First-principles data

(11-20) RhPt surface [R-3m], 6.8 Å thin film; GGA-PBEsol; vacuum work function: 5.00 eV
(010) SnGe2Te3 surface [Cm], 8.6 Å thin film; PW91; ionization potential (IP): 4.47 eV
(110) CrB-type ZrSi surface, 13.9 Å thin film; GGA-PBEsol; average nearest-neighbor distance ⟨d_NN⟩: 2.559 Å; film thickness t from the outermost nuclear positions: 12.47 Å; minimum interatomic distance: 2.418 Å
Y4Ga3AlN8 [Pm]; PET-MAD-S 1.6+D3(BJ) (machine-learned potential); heat of formation: -1.21 eV/atom
NaBeAs [P63/mmc], Fe atom occupying a Be lattice site (Fe_Be), on 1 of 8 sublattice sites; GGA-PBEsol; total magnetic moment per cell: 3.96 Bohr magnetons; maximum local spin moment: 2.901 Bohr magnetons
BaPbZr2O6 [P4/mmm]; GGA-PBE (remark: doubtful); electron effective mass: 0.55 m₀
LiNbO3-type ZnGeO3 [R3c], (11-20) surface, 10.1 Å film; GGA-PBEsol; calculated E_g: 1.16 eV
Ti3MoSi2C6 [C2]; r2SCAN+D3(BJ)-ATM; DOS within ~0.4 eV of E_F: 0.430 states/eV per atom
(11-20) In2CS surface [R3m], 7.6 Å thin film; LDA; conduction band minimum below the vacuum level: 4.62 eV
(110) NiSi2 surface [Fm-3m], 11.5 Å thin film; GGA-PBE; vacuum work function: 4.51 eV; vs experiment: NiSi2 (Fm-3m): work function = 5.03 eV
Ga3AlAs4 [P-4m2], Fe substituting for Ga (site 2 of 2), under +1% of biaxial strain in the (001) plane, 1 in 12; GGA-PBEsol; substitution energy E_sub: 2.01 eV
AlBNP [Cm], (010) surface, 7.7 Å film; GGA-PBEsol; surface energy γ: 0.77 J/m2
(11-20) AlB2-type ScB2 surface, 9.4 Å thin film; AM05; vacuum work function: 3.45 eV; vs experiment: work function = 5 eV (single crystal, (11-20) face, synchrotron X-ray photoemission)
M'-YTaO4 [P2/c]; HSEsol; calculated largest E_g near the Fermi energy: 5.545 eV; calculated HOMO-LUMO gap: 5.545 eV; vs experiment: band gap = 5.1 eV (powder, absorption edge and luminescence excitation)
Li2TaNbO6 [R3], neutral Nb-on-Li antisite (Nb_Li) (site 2 of 2), periodic cell with 40 atoms; GGA-PBEsol (remark: doubtful: the moment doesn't fit the electron count, so bands are partly filled on this k-mesh); total magnetic moment per cell: 1.432 Bohr magnetons; maximum local spin moment: 0.469 Bohr magnetons
GeSb2Se2Te2 [R3m]; PBE+D2 (remark: doubtful: the gap is so narrow that the bands may be inverted); electron effective mass: 0.13 m₀